Calculated properties

optB86b-vdW gives hexagonal close-packed platinum a wavenumber of the lowest-lying optical phonon at the Brillouin zone centre (negative if imaginary) of -25.15 cm^-1.
DFT-LDA predicts that Fe (iron) in Im-3m, cubic ((001) biaxial strain, ε∥ = +1.6%, ε⊥ = 0) has a magnetic moment per atom of 2.0 μB per atom. When unstrained Fe (bcc, Im-3m) is measured, the saturation moment per atom is 2.2 μB.
GGA-PBE gives Na2OsO4 in P-62m, hexagonal ((0001)-plane biaxial strain: -3.6%) an a-axis lattice constant of 9.347 angstrom, a unit-cell edge length c of 3.239 angstrom, a crystal density of 6.103 g/cm³, a ⟨dNN⟩ of 2.025 angstrom, a distance from sodium to the closest atom in its first coordination shell of 2.238 angstrom and a maximum distance from Na to its first-shell neighbors of 2.726 angstrom. In experiments on unstrained Na2OsO4 (hexagonal, P-62m), a = 9.613, c = 3.157 Å (powder, 300 K, synchrotron XRD).
GGA-PBEsol predicts that Ga2AlPAs2 in P3m1, trigonal has an E_form of -0.4 eV atom⁻¹.
GGA-PBEsol gives Ga6PAs2Sb3 in Pm, monoclinic (uniaxial [010] strain of +0.5%) an a-axis lattice constant of 7.154 angstrom, a cell parameter along the b axis of 4.166 angstrom, a unit-cell edge length c of 10.13 angstrom, a crystal density of 5.304 g/cm³, a ⟨dNN⟩ of 2.472 angstrom and a distance from phosphorus to the closest atom in its first coordination shell of 2.349 angstrom.
DFT-LDA gives MgEu in Pm-3m, cubic (uniaxial [001] strain of -3%) a magnetic moment per atom of 3.6 μB per atom.
PET-MAD-S 1.6 (machine-learned potential) predicts that Na6PBi in P-6m2 has an elastic constant C44 of 6.57 GPa, a Hill-averaged Poisson ratio of 0.295, a longitudinal acoustic velocity (polycrystalline average) of 3.463 km/s, a transverse elastic wave velocity in the polycrystal of 1.868 km/s and a θD from elastic constants of 207.3 K.
GGA-PBE predicts that WMoN2 in P6_3/mmc, hexagonal has an a-axis lattice constant of 2.854 angstrom, a unit-cell edge length c of 11.53 angstrom, a crystal density of 12.57 g/cm³, a ⟨dNN⟩ of 2.177 angstrom, a distance from nitrogen to the closest atom in its first coordination shell of 2.166 angstrom and a maximum distance from N to its first-shell neighbors of 2.213 angstrom.
GW (G₀W₀@PBE) predicts that rock-salt KCl in Fm-3m has a computed E_gap of 8.0 eV. As measured, it has a band gap of 8.7 eV.
DFT-LDA gives H2CdO2 in Cm, monoclinic (uniaxial strain ∥ [100]: +2%, transverse dimensions constant) a computed minimum direct band gap of 1.591 eV.
r²SCAN predicts that SrCaTa2O6 in Imm2, orthorhombic ((001)-plane biaxial strain: -3.6%) has a DOS near EF (about ±0.2 eV) of 0.277 states/eV per atom, a total energy per atom referenced to zero strain of 32.02 meV/atom and an average in-plane normal stress (+ tensile, − compressive) of -11.39 GPa.
Tersoff (force field) gives SiC (silicon carbide) in Amm2, orthorhombic ((001)-plane biaxial strain: +1%) a total energy per atom referenced to zero strain of 2.483 meV/atom and an average in-plane normal stress (+ tensile, − compressive) of 3.657 GPa.
DFT-LDA predicts that Ti4GeSi7 in C2 (-3.6% uniaxial strain along [010], other dimensions held) has a DOS near EF (about ±0.4 eV) of 0.347 states/eV per atom.
LAK predicts that Ba2HfRuO6 in P4/mmm, tetragonal ((001)-plane biaxial strain: -1.6%) (remark: not the ground state) has a magnetic moment per atom of 0.2 μB per atom.
GGA-PBE predicts that PdCo in P-3m1, trigonal has a c-axis unscreened plasma energy of 5.066 eV, a ρ0λ averaged over transport directions of 7.758 10⁻¹⁶ Ω m², a product of resistivity and electron mean free path in the ab plane of 6.689 10⁻¹⁶ Ω m² and a ρ0λ along c of 11.40 10⁻¹⁶ Ω m².
r²SCAN gives zinc-blende InP in F-43m a Voigt–Reuss–Hill shear modulus of 34.83 GPa, an isotropic Young's modulus in the Voigt–Reuss–Hill (VRH) scheme of 88.75 GPa, an elastic constant C11 of 95.33 GPa, an elastic constant C12 of 50.51 GPa and an elastic constant C44 of 46.81 GPa. Measurements on it find a shear modulus of 34.3 GPa (isotropic average of measured elastic constants), a Young's modulus of 92 GPa (zincblende, single crystal, 300 K, any direction within (111) plane, derived from measured elastic constants, ultrasound velocity), a C11 of 102.2 GPa (single crystal, 298 K), a C12 of 56.1 GPa (298 K) and a C44 of 45.6 GPa (298 K).
TPSS predicts that LiLaZn4Ge4 in P4mm, tetragonal has a DOS near EF (about ±0.2 eV) of 0.186 states/eV per atom.
DFT-LDA predicts that CsCuVN2 in P-4m2, tetragonal has a magnetic moment per atom of 0.0 μB per atom.
GGA-PBE gives NbRuCo2 in Pmm2, orthorhombic (uniaxial strain ∥ [100]: +1%, transverse dimensions constant) a DOS near EF (about ±0.4 eV) of 1.160 states/eV per atom, a total energy per atom referenced to zero strain of 1.299 meV/atom and a stress along the uniaxial loading direction (positive for tension) of 3.188 GPa.
rev-vdW-DF2 gives TaMoO4 in Pm, monoclinic a cell volume per atom of 12 A^3/atom.
GGA-PBE predicts that SnS2 (tin disulfide) in Fd-3m, cubic has a B0 of 37 GPa. Experimentally, SnS2 (berndtite, P-3m1) has a bulk modulus of 29 GPa (single crystal, linear P-V fit to 5 GPa, static compression).
HSE gives CsH2PO4 in P21 a computed E_gap of 7.1 eV.
r²SCAN predicts that Sn4Si4C5Ge3 in Pm (-0.75% biaxial strain in the (100) plane) has a maximum distance from Si to its first-shell neighbors of 2.033 angstrom and an out-of-plane strain normal to (100) of 0.465 %.
SevenNet-l3i5 (machine-learned potential) predicts that MgHg3ZnTe5 in Cm (remark: without LO-TO splitting) has a highest-frequency Γ mode without LO–TO splitting of 231 cm^-1.
GGA-PBE predicts that Ni20Zn3B6 in Fm-3m, cubic has a cell volume per atom of 10 A^3/atom. As measured, Ni20Zn3B6 (Fm-3m) has a volume of 10.14 Å³/atom (diffraction).
PBE+U predicts that K2Ni3SnF12 in R-3m, rhombohedral has an E_form of -2.6 eV atom⁻¹.
EAM (force field) gives W6CoCu in Pm-3, cubic a B0 of 261 GPa.
SevenNet-0+D3(BJ) (machine-learned potential) predicts that CuInP2Se6 (CIPSe) in P-31c, trigonal ((0001) biaxial strain, ε∥ = +1.5%, ε⊥ = 0) has a total energy per atom referenced to zero strain of 2.613 meV/atom and an average in-plane normal stress (+ tensile, − compressive) of 1.197 GPa.
GGA-PBE predicts that CdMgTe2 in P-4m2, tetragonal has a hole effective mass (harmonic mean over directions) of 0.284 m_e.
GFN1-xTB (tight binding) predicts that NbW2MoS8 in P3m1, trigonal has a wavenumber of the lowest-lying optical phonon at the Brillouin zone centre (negative if imaginary) of 10.57 cm^-1.
WC predicts that SnSiGe2 in Cm, monoclinic ((001)-plane biaxial strain: -1%) has a total energy per atom referenced to zero strain of 1.855 meV/atom and an average in-plane normal stress (+ tensile, − compressive) of -1.228 GPa.
r2SCAN+rVV10 gives a two-dimensional (2D) nanosheet of GeSc2Se4 (in-plane strain: -0.75%, biaxial) (remark: doubtful) an ionisation energy of 5.3 eV.